We ran DFT-PBE on CuAu-I-type IrMn ((110)-plane biaxial strain: +1.2%) and found that its strain perpendicular to the (110) plane is -0.858 %.

We ran MACE-MPA-0 (machine-learned potential) on Hf5C2N3 (space group I4/mmm) and found that its formation energy from the elements is -1.5 eV atom⁻¹.

We ran rSCAN on SiIn (space group I-4m2) and found that its theoretical energy gap is 0.0 eV.

When Eu3GaO (space group Pm-3m) (+1.5% uniaxial deformation along [111]) is calculated with DFT-PBE, the lattice parameter a is 4.964 angstrom, the calculated density is 7.356 g/cm³, the average nearest-neighbor distance is 2.683 angstrom, the d_min(Eu–first shell) is 2.482 angstrom, the largest Eu–ligand distance in the first coordination shell is 2.482 angstrom and the mean strain normal to the load axis is -0.371 %.

When Sr2HfRuO6 (space group P4/mmm) ((110)-plane biaxial strain: -3%) is calculated with DFT-PBE, the total magnetic moment per atom is 0.1 Bohr magnetons per atom.

We ran DFT-PBE on Hg2PbSe2Te (space group Immm) (remark: doubtful: it includes the strain energy of another functional's geometry) and found that its formation energy from the elements is -0.2 eV atom⁻¹.

When CdZn2Te3 (space group I-4m2) is calculated with Stillinger-Weber (force field), the V/N is 30 A^3/atom.

Experimentally, TiO2 (P42/mnm) has a volume of 10.40 Å³/atom (diffraction). We ran DFT-PBE on TiO2 (space group P6222) and found that its V/N is 20 A^3/atom.

Experimentally, GaAs (F-43m) has a volume of 22.59 Å³/atom (diffraction). We ran PET-OMAD-S (machine-learned potential) on 2H-GaAs and found that its V/N is 23 A^3/atom.

In the lab, VO2 (P21/c) shows a volume of 9.79 Å³/atom (diffraction). We ran DFT-PBEsol on VO2 (space group P21/c) and found that its V/N is 9 A^3/atom.

We ran r2SCAN+SOC on Th2InH4 (space group I4/mcm) and found that its density of states within about 0.4 eV of the Fermi energy is 0.241 states/eV per atom.

We ran r2SCAN+D3(BJ) on HfZrTa2Te8 (space group P2/m) (+1.2% uniaxial deformation along [010]) and found that its density of states within about 0.4 eV of the Fermi energy is 0.428 states/eV per atom, its energy relative to the unstrained structure is 0.828 meV per atom and its uniaxial normal stress (compression negative) is 0.881 GPa.

We ran PET-OMat-S (machine-learned potential) on Sb2Al2P3As (space group Amm2) and found that its formation energy from the elements is 0.0 eV atom⁻¹.

When SnGeSb4Se8 (space group Cm) ((010)-plane biaxial strain: -3%) is calculated with DFT-r2SCAN (remark: doubtful: the cells may differ in a second way, such as a distortion that only some of them made, so their differences needn't come from the stated change), the energy relative to the unstrained structure is 8.563 meV per atom and the average in-plane stress (σ_xx + σ_yy)/2 (tensile > 0) is -1.173 GPa.

When SrPb3 (space group Pm-3m) (+3% biaxial strain in the (111) plane, other dimensions held) is calculated with DFT-PBEsol (remark: doubtful), the mean carrier speed at the Fermi energy is 5.029 10⁵ m/s.

In the lab, BN (hexagonal, P63/mmc) shows a band gap of 6.4 eV (approximate). We ran GW (G₀W₀@PBE) on wurtzite BN and found that its theoretical energy gap is 6.7 eV.

We ran MACE-MPA-0 (machine-learned potential) on KLaRu2O6 (space group P4/mmm) (+6.75% shear deformation between [100] and [001]) and found that its energy relative to the unstrained structure is 11.07 meV per atom and its shearing stress is 4.103 GPa.

When Na2Cu4S3 (space group C2/m) ((010)-plane biaxial strain: +1.2%) is calculated with SevenNet-0 (machine-learned potential), the energy relative to the unstrained structure is 1.017 meV per atom and the average in-plane stress (σ_xx + σ_yy)/2 (tensile > 0) is 0.823 GPa.

We ran MS2 on an atomically thin sheet of Hf2SSe3 and found that its E_vac − E_VBM is 5.8 eV.

We ran DFT-PBE on GeWO5 (space group I4mm) (remark: without LO-TO splitting) and found that its maximum zone-center phonon frequency (no LO-TO splitting) is 1022 cm^-1.

When ScGa4AlN6 (space group P3m1) is calculated with DFT-PBE, the theoretical minimum vertical band gap is 2.202 eV.

We ran DFT-PBE on BaSrHf2O6 (space group P4/mmm) (at 12 gigapascals) and found that its theoretical energy gap is 3.8 eV.

We ran PBE+D3(BJ) on Sb2Se3 (space group Pnma) (-1% biaxial strain in the (100) plane) and found that its largest Sb–ligand distance in the first coordination shell is 3.076 angstrom and its strain perpendicular to the (100) plane is 0.997 %.

We ran DFT-PBE on Pb2HfTiO6 (space group Pmm2) and found that its V/N is 14 A^3/atom.

When ZrTiSi4 (space group F222) is calculated with optB86b-vdW, the density of states within about 0.2 eV of the Fermi energy is 0.358 states/eV per atom.

When Fe6NbPb4O16 (space group C2) is calculated with DFT-r2SCAN, the total magnetic moment per atom is 0.0 Bohr magnetons per atom.

We ran DFT (LDA) on Ti2S3Se (space group P3m1) and found that its V/N is 18 A^3/atom.

When KNiCrF6 (space group Imma) is calculated with PBE+U, the largest local magnetic moment (spin contribution) is 2.900 μ_B.

We ran DFT-PBEsol on Nb3TiO8 (space group P-43m) (remark: without LO-TO splitting) and found that its maximum zone-center phonon frequency (no LO-TO splitting) is 712 cm^-1.

When La2AlLuO6 (space group Pm) is calculated with r2SCANh, the theoretical energy gap is 4.5 eV.

We ran PET-OMat-S (machine-learned potential) on half-Heusler TaFeSb ((001)-plane biaxial strain: +1%) and found that its V/N is 18 A^3/atom.

We ran DFT-r2SCAN on ε-FeSi (space group P213) (-3% uniaxial strain along [001]) and found that its minimum optical phonon frequency ω_min at the Γ point (imaginary modes negative) is 228.1 cm^-1.